Simulation summary

With EAM (force field), we obtain for L10 FeNi (+0.5% biaxial strain in the (001) plane) (remark: without LO-TO splitting) a top optical phonon of 297 cm⁻¹.
With BLYP, we obtain for a sheet of SnS (+0.75% biaxial strain in its plane) an ionization potential of 4.22 eV.
With PBEsol, we obtain for ordered PbZr₀.₅Hf₀.₅O₃ (space group I4mm) (on the lattice of Pb2ZrTiO6) a mean distance to the nearest neighbour of 2.100 Å and a mean distance from the Hf site to its 6 nearest neighbours of 2.035 Å.
With PBEsol, we obtain for FeB-type hafnium monosilicide (space group Pnma) (+2% uniaxial strain along [100]) a volume of 16.8 Å³ per atom. Measurements on unstrained HfSi (Pnma) find a volume of 16.97 Å³/atom (diffraction).
With PBEsol, we obtain for In₂N₄ScY (space group Pm) (+3% biaxial strain in the (001) plane) a hole mass (harmonic mean over directions) of 0.679 m_e, an energy relative to the unstrained cell of 25.99 meV/atom and a mean in-plane stress, positive in tension of 10.63 GPa.
With GFN1-xTB (tight binding), we obtain for CSi₅ (space group P-6m2) (+1% biaxial strain in the (0001) plane) a density of states within about 0.4 eV of the Fermi level of 0.128 states/eV per atom, an energy relative to the unstrained cell of 2.131 meV/atom and a mean in-plane stress, positive in tension of 1.856 GPa.
With B3LYP, we obtain for AsScSe₂Te (space group R3m) a calculated smallest direct gap of 1.000 eV.
Calculations on ordered Ge₀.₂₅Si₀.₇₅ (space group P3m1) (-0.8% uniaxial strain along [0001]) with PBE0@PBE yield a calculated smallest direct gap of 1.760 eV.
With PBEsol, we obtain for CrMoN₅W₃ (space group P3m1) (-0.5% uniaxial strain along [0001]) a mean transverse strain of 0.147 %.
Calculations on Al3B5N8 (space group Amm2) with r²SCAN+D3(BJ) yield a mean electron mass of 0.52 electron masses.
Calculations on cubic perovskite calcium zirconate with r2SCAN yield a mean electron mass of 0.53 electron masses.
Calculations on I₃La₅Si₅ (space group C2/m) (-1% biaxial strain in the (001) plane) with PBEsol yield a longest distance from Si to its first shell of neighbours of 2.448 Å and a strain normal to the (001) plane of 0.930 %.
With PBEsol, we obtain for ZrNbO4 (space group C2/m) (remark: without LO-TO splitting) a top optical phonon of 761 cm⁻¹.
Calculations on ordered NaTa₀.₅Nb₀.₅O₃ (space group Fm-3m) (at 12 GPa) with PBEsol yield an enthalpy relative to the Pmm2 structure of 1.68 meV/atom.
Calculations on Ag₃BiIn₄ (space group Pm) with PBEsol yield a volume of 22.7 Å³ per atom.
Calculations on Mn2CoNiP2 (space group P21/m) (+4.5% shear strain between [001] and [010]) with PBEsol yield a density of states within about 0.4 eV of the Fermi level of 0.589 states/eV per atom, a spin polarisation near the Fermi level of -39.26 %, a largest spin moment on one atom of 2.360 μB, an energy relative to the unstrained cell of 7.923 meV/atom and a shear stress of 5.175 GPa.